AuInO4Ra2 in P4/mmm, +1.5% equibiaxial strain in (110), other strain components zero by r²SCAN (remark: without LO-TO splitting) -> top zone-centre optical mode 599 1/cm
AuBa4Ga in P4/mmm by PBEsol -> lowest optical phonon frequency at Γ (imaginary shown as negative) 19.73 1/cm, phonon resistivity ρ_ph perpendicular to c at T = 300 K 64.91 μΩ-cm, phonon-induced electrical resistivity in the c direction at 300 K 173.9 μΩ-cm, electron-phonon coupling strength λ 0.608, 300 K electron mean free path 2.733 nm
titanium monoselenide in Pm-3m by SG4 -> calculated band gap 0.00 eV
AlAs2In3Sb2 in P3m1 by PET-OMAD-S (machine-learned potential) -> lowest optical phonon frequency at Γ (imaginary shown as negative) 28.14 1/cm
HgPb2SnTe4 in P4mm by vdW-DF3-opt2 -> ΔE_f -0.26 eV/atom
WCu4Al in Cmmm by r²SCAN -> atomic volume 12.7 Å³ per atom
Al2SSe2 in Cm by TM -> calculated band gap 1.39 eV
MoSi4TiV2 in Pmm2 by MACE-MPA-0 (machine-learned potential) (remark: without LO-TO splitting) -> top zone-centre optical mode 269 1/cm
HgMgTe4Zn2 in P3m1 by PBEsol -> atomic volume 30.8 Å³ per atom
Mo2V5 in R-3m by PBEsol (remark: without LO-TO splitting) -> top zone-centre optical mode 289 1/cm
CHfNbSn in P63mc by r²SCAN -> atomic volume 16.5 Å³ per atom
Nb4W5 in C2/m by MACE-MPA-0 (machine-learned potential) -> atomic volume 16.9 Å³ per atom
manganese selenide in Cmc21 by HSE06 -> calculated band gap 3.47 eV; vs experiment: MnSe (NaCl type, Fm-3m): band gap = 2.5 eV
HfNb2O4 in I41/amd by r²SCAN -> density 9.161 g/cc, mean NN distance 2.115 Å, lattice constant a 6.736 Å, cell length c 6.843 Å, average Nb-site bond length (6 nearest neighbors) 2.223 Å
Au2Pd2SbSn in I4mm by SevenNet-l3i5 (machine-learned potential) -> Voigt–Reuss–Hill shear modulus 18.38 GPa, Hill Young's modulus E_H 51.83 GPa, elastic stiffness c11 113.6 GPa, elastic stiffness c12 75.28 GPa, elastic stiffness c13 87.88 GPa, elastic stiffness c33 151.0 GPa
Ge9Pb in Cm by OFR2 (remark: doubtful: it includes the strain energy of another functional's geometry) -> ΔE_f 0.07 eV/atom
alpha-nitrogen in Pa-3, at p = 4.5 GPa by r2SCAN+D3(BJ) (remark: without LO-TO splitting) -> top zone-centre optical mode 2434 1/cm; vs experiment: N2 (Pa-3) at ambient pressure: highest zone-centre phonon = 2328 cm⁻¹ (Raman)
AgBeCuS4Si in I-4 by r2SCAN+D3(BJ) -> ΔE_f -0.69 eV/atom
Ag2FH2Rb in I4/mmm by r²SCAN (remark: without LO-TO splitting) -> top zone-centre optical mode 1485 1/cm
ordered Mg0.5Cd0.5S in I41/amd by LDA (remark: doubtful: it includes the strain energy of another functional's geometry) -> ΔE_f -1.15 eV/atom
CsLi2RbSe4Ti in P2 by AK13 -> calculated E_g^dir 2.578 eV
ZrPtSe2Te2 in P3m1, -0.75% uniaxial strain along [11-20] by r2SCAN+D3(BJ) -> average DOS within approximately ±0.2 eV of the Fermi level 0.172 states/eV per atom, E_strained − E_unstrained 0.483 meV/atom, uniaxial stress (tension positive) -0.754 GPa
Ba3InO in Pm-3m by LAK -> ΔE_f -1.40 eV/atom
CdMgSTe in Pm, under +5.4% shear between [001] and [010] by GW (G0W0@r2SCAN) -> calculated E_g^dir 2.204 eV